Simulation summary

| Crystal | Symmetry | System | Functional | Remark | Result | measured |
|---|---|---|---|---|---|---|
| calcite-type vanadium borate | - | - | PBEsol+DMFT at 600 K | - | spectral weight on magnetic ions normalised to the total at the poorer edge of the DMFT energy gap, assigned 0 if there is no gap or a broad band sets it 90 % | - |
| K2NiF4-type ZrBa2S4 | - | - | hybrid DFT (HSE06) | - | calculated direct gap E_g^dir 1.56 eV | - |
| SnPdS | P2_13 | - | hybrid DFT (HSE06) | - | calculated direct gap E_g^dir 0.71 eV; ρ_calc 7.38 g/cm3; energy relative to competing phases 9 meV per atom | - |
| Heusler InAg2Sc | - | - | r2SCAN+rVV10 | - | ρ_calc 8.26 g/cm3; energy relative to competing phases -36 meV per atom; E_coh 3.63 eV per atom; density of states at the Fermi level 0.37 per eV per atom | - |
| cesium trifluoromethoxide | P2_1/c | - | hybrid DFT (HSE06) | - | calculated direct gap E_g^dir 8.06 eV | - |
| GaMg2CuS4 | I-4 | - | AFQMC on cohesion (against r2SCAN) | - | AFQMC correction to the cohesive energy 0.02 eV per atom | - |
| gallium(II) sulfide | R-3m | - | HSE06, with r2SCAN's spin-orbit correction | - | calculated absorber band gap in the cell 2.41 eV | GaS (3-layer polytype, R-3m): band gap = 2.55 eV (film, room-temperature photoluminescence) |
| Th2NiC2 | I4/mmm | - | DFT (r2SCAN) | - | net magnetization 0.0 Bohr magnetons per atom | - |
| Au3Pd | I4/mmm | (213)-oriented surface | DFT (r2SCAN) | - | E_surf 1.2 J m⁻² | - |
| CuGd2RbTe4 | Cmcm | - | DFT (r2SCAN) | - | largest atom-resolved magnetic moment 7.02 Bohr magnetons; net magnetization 0.00 T; E(lowest non-FM order) − E(FM) -4 meV per magnetic atom | - |
| TeBrCl | P2_1/c | (10-1)-oriented surface | r2SCAN+rVV10 | - | E_surf 0.2 J m⁻² | - |
| lithium manganese(III) oxide | Pmmn | - | r2SCAN+U | - | compression modulus 116 GPa | - |
| Hg3In2Te6 | C2 | - | r2SCAN+rVV10 | - | net magnetization 0.0 Bohr magnetons per atom | - |
| ZnCa2Ge3 | P6_3/mmc | - | DFT (r2SCAN) | - | net magnetization 0.0 Bohr magnetons per atom | - |
| Bi2AsS | R-3m | - | r2SCAN+rVV10 | - | formation energy -0.1 eV per atom | - |
| Al4FeTh | Cmcm | - | DFT (r2SCAN) | - | volume 18 Å³/atom | - |
| NaPt3O6 | Cmmm | - | DFT (r2SCAN) | - | ρ_calc 10.12 g/cm3; energy relative to competing phases -21 meV per atom; E_coh 4.38 eV per atom; density of states at the Fermi level 0.16 per eV per atom | - |
| SnLa3Si | Cmmm | - | DFT (r2SCAN) | - | compression modulus 53 GPa | - |
| V2C | P-3m1 | - | DFT (r2SCAN) | - | ρ_calc 5.86 g/cm3; energy relative to competing phases 12 meV per atom; E_coh 6.21 eV per atom; density of states at the Fermi level 0.35 per eV per atom | density = 5.75 g/cm³ (Mo2C type, x-ray) |
| Bi2Se3O10 | C2/c | - | hybrid DFT (HSE06) | - | formation energy -0.9 eV per atom | - |
| FeCoPd6 | P4/mmm | (113) surface | DFT (r2SCAN) | - | work function 4.8 eV | - |
| Re2C | P6_3/mmc | (0001)-oriented surface | DFT (r2SCAN) | - | work function 5.9 eV | - |
| MgScCrS4 | Imma | (110) surface | DFT (r2SCAN) | may be polar | E_surf 0.8 J m⁻² | - |
| CuV6O15 | Cm | - | r2SCAN+U | the magnetic order is undecided | largest atom-resolved magnetic moment 0.29 Bohr magnetons; net magnetization 0.04 T; unsigned degree of spin polarisation at E_F 100 %; E(lowest non-FM order) − E(FM) 0.0 meV per magnetic atom | - |
| FeSiB | C2/m | - | DFT (r2SCAN) | - | ρ_calc 5.25 g/cm3; energy relative to competing phases 58 meV per atom; E_coh 5.35 eV per atom; density of states at the Fermi level 0.09 per eV per atom | - |
| niobium-germanium | P4_2/n | (130)-oriented surface | DFT (r2SCAN) | - | E_surf 2.2 J m⁻² | - |
| Zr5Al2N3 | R-3m | - | DFT (r2SCAN) | - | volume 15 Å³/atom | - |
| CrRh6Zn5 | Cmmm | - | DFT (r2SCAN) | - | net magnetization 0.2 Bohr magnetons per atom | - |
| PtTiSi | Pnma | - | DFT (r2SCAN) | - | formation energy -1.1 eV per atom | - |
| Ag6VF12 | R-3 | - | DFT (r2SCAN) | - | volume 15 Å³/atom | - |
| B8 barium oxide | - | - | r2SCAN+rVV10 | - | volume 20 Å³/atom | - |
| Ni4MgAs2 | P4_2/mnm | - | DFT (r2SCAN) | - | shear modulus G 43 GPa; elastic modulus (E) 119 GPa | - |